Calculated properties

According to rev-vdW-DF2, AuFeOS [R3m] (-1.2% isotropic strain within the (0001) plane) has an atomic volume of 14.6 Å^3/atom. According to GGA-PBEsol, Cd2Zn2S3Se [R3m] (+3% axial strain in the [0001] direction) has an atomic volume of 22.9 Å^3/atom. According to GGA-PBE, Sn2Cd2Se3Te [Pmmm] (+0.75% isotropic strain within the (001) plane) has an atomic volume of 27.2 Å^3/atom. At the MACE-MPA-0 (machine-learned potential) level, ScZnTlC2 [P-4m2] shows an atomic volume of 16.4 Å^3/atom. According to Stillinger-Weber (force field), CdZnS2 [P3m1] (-1% axial strain in the [0001] direction) has an atomic volume of 22.1 Å^3/atom. According to GGA-PBE, Sn3SiGe4 [P3m1] has an atomic volume of 27.8 Å^3/atom. According to GGA-PBE, HfTi3O8 [Immm] has an atomic volume of 11.2 Å^3/atom. At the GGA-PBEsol level, Ti6CN5 [P2/m] shows an atomic volume of 9.4 Å^3/atom. At the r2SCAN meta-GGA level, In2ScAlN4 [Cm] (-2% axial strain in the [100] direction) shows an atomic volume of 13.8 Å^3/atom. According to GGA-PBE, TaNb3Sb4 [Pmm2] has an atomic volume of 21.4 Å^3/atom. At the MACE-MPA-0 (machine-learned potential) level, Al4PAs3 [Pmm2] shows an atomic volume of 22.7 Å^3/atom. According to MACE-MPA-0 (machine-learned potential), MoC2 [P6222] has an atomic volume of 9.0 Å^3/atom. At the GGA-PBE level, cubic perovskite CsCaCl3 (-3% isotropic strain within the (110) plane) shows an atomic volume of 31.4 Å^3/atom. Experiment gives ZrTe (P63/mmc) a volume of 22.75 Å³/atom (diffraction). At the optB86b-vdW level, NiAs-type ZrTe shows an atomic volume of 23.7 Å^3/atom. As measured, MgTiO3 (R-3) has a volume of 10.25 Å³/atom (diffraction). At the PET-MAD-S 1.6 (machine-learned potential) level, geikielite (MgTiO3) shows an atomic volume of 10.2 Å^3/atom. At the GGA-PBE level, BeCd2Se2Te [P3m1] shows an atomic volume of 27.4 Å^3/atom.